Within PBEsol, RhAuRuAl (Pmmm, No. 47) (under 9 GPa pressure) is found to have a volume per atom of 13.8 Å3/atom.

In4GaP3As2 (R3m, No. 160) (under biaxial strain of -1.2% in the (0001) plane) was studied in PBEsol, where its volume per atom equals 25.0 Å3/atom.

Within PBEsol, AgAsO2 (P4mm, No. 99) (under 1.5 GPa pressure) is found to have a volume per atom of 12.5 Å3/atom.

Sc2Ge2Te5 (P-3m1, No. 164) was studied in rVV10, where its volume per atom equals 29.8 Å3/atom.

SnSi3C2Ge2 (Pm, No. 6) (under biaxial strain of +0.8% in the (010) plane) was studied in SevenNet-0 (machine-learned potential), where its volume per atom equals 16.7 Å3/atom.

When Pt (Fm-3m) is measured, the volume is 15.08 Å³/atom (diffraction). platinum (Fm-3m, No. 225) was studied in r2SCAN, where its volume per atom equals 15.4 Å3/atom.

Within LDA, AgCu (P4/mmm, No. 123) (+3% axial strain in the [001] direction) is found to have a volume per atom of 13.7 Å3/atom.

hafnium carbide (R3m, No. 160) (under biaxial strain of -2.4% in the (11-20) plane) was studied in PBEsol, where its volume per atom equals 15.2 Å3/atom.

RuNiGe2 (P4/mmm, No. 123) was studied in PBEsol, where its volume per atom equals 13.0 Å3/atom.

Experimentally, ZnSb (Pbca) at ambient pressure has a volume of 24.41 Å³/atom (diffraction). Within PET-OMat-S (machine-learned potential), orthorhombic zinc monoantimonide (Pbca, No. 61) (under 6 GPa pressure) is found to have a volume per atom of 22.9 Å3/atom.

Within SevenNet-0 (machine-learned potential), MgHg3Zn4S8 (Pm, No. 6) is found to have a volume per atom of 23.0 Å3/atom.

MgCd2ZnO4 (Amm2, No. 38) (under biaxial strain of -3.6% in the (001) plane) was studied in PBEsol, where its volume per atom equals 13.6 Å3/atom.

HfZrSn2O8 (Pmmm) was studied in r2SCAN+rVV10, where its volume per atom equals 12.3 Å3/atom.

ordered Ti0.5Zr0.5O2 (P4/mmm, No. 123) was studied in SevenNet-l3i5 (machine-learned potential), where its volume per atom equals 10.4 Å3/atom.

Mg3Cd (P63/mmc) was studied in PBE, where its volume per atom equals 21.8 Å3/atom.

In the lab, Ce2O2Te (I4/mmm) shows a volume of 21.38 Å³/atom (diffraction). Within PBE, cerium oxytelluride (I4/mmm, No. 139) is found to have a volume per atom of 21.1 Å3/atom.